hexagonal CdH<sub>2</sub>O<sub>2</sub>, under uniaxial strain of +4.5% in the [11-20] direction, other dimensions fixed
functional: HSE06@PBE
computed band gap: 3.2 eV
experimental value: CdH2O2 (P-3m1): band gap 4.45 eV (nanostructure, 40 nm, optical absorption)

GaAlIn2S6 [R3, No. 146]
functional: PBE+D3(BJ)
computed band gap: 0.9 eV

Ge<sub>2</sub>ZrTiO<sub>6</sub> [#225]
functional: DFT (r2SCAN)
computed band gap: 2.0 eV

HfSiO4 [F-43m]
functional: DFT (PBEsol)
computed band gap: 4.9 eV
experimental value: HfSiO4 (amorphous): band gap 6.0 eV